Calculated properties

Hg$_3$Se$_2$Te (P3m1, no. 156)
functional: PET-OMat-S (machine-learned potential)
Hill shear modulus: 13.57 GPa
isotropic Young's modulus in the Voigt–Reuss–Hill (VRH) scheme: 36.31 GPa
C11: 60.52 GPa
C12: 27.38 GPa
C13: 23.93 GPa
C33: 64.92 GPa

MnFePtNi$_5$ (Pmm2, no. 25)
functional: PET-OMat-S (machine-learned potential)
Hill shear modulus: 92.80 GPa
isotropic Young's modulus in the Voigt–Reuss–Hill (VRH) scheme: 235.7 GPa
Poisson's ratio (Hill): 0.270
longitudinal acoustic velocity (polycrystalline average): 5.299 km/s
polycrystalline shear wave velocity: 2.974 km/s
Debye temperature (elastic): 432.1 K

Al$_5$Co$_2$MnPtCu (Pm, no. 6)
functional: PET-OMat-S (machine-learned potential)
Hill shear modulus: 56.73 GPa
isotropic Young's modulus in the Voigt–Reuss–Hill (VRH) scheme: 149.2 GPa
Poisson's ratio (Hill): 0.315
longitudinal acoustic velocity (polycrystalline average): 5.357 km/s
polycrystalline shear wave velocity: 2.782 km/s
Debye temperature (elastic): 396.0 K

Ag$_2$TaNbO$_6$ (R3, no. 146)
functional: MACE-MPA-0 (machine-learned potential)
Hill shear modulus: 39.13 GPa
isotropic Young's modulus in the Voigt–Reuss–Hill (VRH) scheme: 106.2 GPa
C11: 201.9 GPa
C12: 103.2 GPa
C13: 82.69 GPa
C33: 177.0 GPa

chromium mononitride (I4/mmm, no. 139)
functional: PBEsol
Hill shear modulus: 143.1 GPa
isotropic Young's modulus in the Voigt–Reuss–Hill (VRH) scheme: 365.2 GPa
maximum atom-resolved spin moment: 2.132 μ_B
Poisson's ratio (Hill): 0.276
longitudinal acoustic velocity (polycrystalline average): 8.438 km/s
polycrystalline shear wave velocity: 4.695 km/s
expt.: CrN (B1-NaCl, Fm-3m): Young's modulus = 400 GPa; CrN (Fm-3m): Poisson's ratio = 0.22 (film); CrN (orthorhombic antiferromagnetic, Pnma): ordered moment = 2.36 μB (for Cr, neutron diffraction)

HgCdTe$_2$ (R3m, no. 160)
functional: PBEsol
Hill shear modulus: 14.05 GPa
isotropic Young's modulus in the Voigt–Reuss–Hill (VRH) scheme: 37.88 GPa
C11: 64.84 GPa
C12: 32.44 GPa
C13: 28.08 GPa
C33: 67.94 GPa

rock-salt scandium monoselenide
functional: MACE-MPA-0 (machine-learned potential)
Hill shear modulus: 38.41 GPa
isotropic Young's modulus in the Voigt–Reuss–Hill (VRH) scheme: 97.94 GPa
C11: 187.2 GPa
C12: 15.12 GPa
C44: 20.85 GPa
Poisson's ratio (Hill): 0.275

CsKSe (F$\bar{4}$3m, no. 216)
functional: r²SCAN+D4
Hill shear modulus: 4.59 GPa
isotropic Young's modulus in the Voigt–Reuss–Hill (VRH) scheme: 12.51 GPa
C11: 24.90 GPa
C12: 10.50 GPa
C44: 3.37 GPa

CuZn2O3 (P3m1)
functional: MACE-MPA-0 (machine-learned potential)
Hill shear modulus: 28.64 GPa
isotropic Young's modulus in the Voigt–Reuss–Hill (VRH) scheme: 79.73 GPa
C11: 182.2 GPa
C12: 106.6 GPa
C13: 85.63 GPa
C33: 188.7 GPa

alpha-quartz SiO2 (P3221)
functional: non-SCC DFTB (tight binding)
Hill shear modulus: 35.06 GPa
isotropic Young's modulus in the Voigt–Reuss–Hill (VRH) scheme: 71.42 GPa
ΔE relative to P41212: -1.77 meV atom⁻¹
expt.: shear modulus = 29.47 GPa (quartz, single crystal, for shear mode of quartz microbalance plate, not isotropic average), Young's modulus = 76 GPa (quartz, single crystal, whisker, tensile along whisker axis)

BiRuFe$_2$O$_6$ (R3, no. 146)
functional: SevenNet-0 (machine-learned potential)
Hill shear modulus: 37.87 GPa
isotropic Young's modulus in the Voigt–Reuss–Hill (VRH) scheme: 102.3 GPa
C11: 178.7 GPa
C12: 104.9 GPa
C13: 84.14 GPa
C33: 141.1 GPa

Cd$_4$S$_2$SeTe (P3m1, no. 156)
functional: Stillinger-Weber (force field)
Hill shear modulus: 30.44 GPa
isotropic Young's modulus in the Voigt–Reuss–Hill (VRH) scheme: 76.65 GPa
C11: 92.94 GPa
C12: 33.25 GPa
C13: 30.70 GPa
C33: 102.7 GPa

GaAlNP (P3m1, no. 156)
functional: PET-OMat-S (machine-learned potential)
Hill shear modulus: 52.73 GPa
isotropic Young's modulus in the Voigt–Reuss–Hill (VRH) scheme: 134.3 GPa
C11: 163.9 GPa
C12: 54.79 GPa
C13: 56.09 GPa
C33: 238.9 GPa

ZrW$_4$C$_5$ (P$\bar{6}$m2, no. 187)
functional: MACE-MPA-0 (machine-learned potential)
Hill shear modulus: 187.5 GPa
isotropic Young's modulus in the Voigt–Reuss–Hill (VRH) scheme: 487.2 GPa
C11: 696.8 GPa
C12: 259.1 GPa
C13: 251.3 GPa
C33: 729.7 GPa

Pb$_2$TiSiO$_6$ (P4/mmm, no. 123)
functional: SevenNet-0 (machine-learned potential)
Hill shear modulus: 90.04 GPa
isotropic Young's modulus in the Voigt–Reuss–Hill (VRH) scheme: 230.6 GPa
Poisson's ratio (Hill): 0.280
longitudinal acoustic velocity (polycrystalline average): 5.925 km/s
polycrystalline shear wave velocity: 3.274 km/s
Debye temperature (elastic): 479.9 K

In$_3$Al$_3$As$_3$Bi$_2$Sb (Cm, no. 8)
functional: MACE-MPA-0 (machine-learned potential)
Hill shear modulus: 13.25 GPa
isotropic Young's modulus in the Voigt–Reuss–Hill (VRH) scheme: 35.92 GPa
Poisson's ratio (Hill): 0.355
longitudinal acoustic velocity (polycrystalline average): 3.296 km/s
polycrystalline shear wave velocity: 1.562 km/s
Debye temperature (elastic): 167.8 K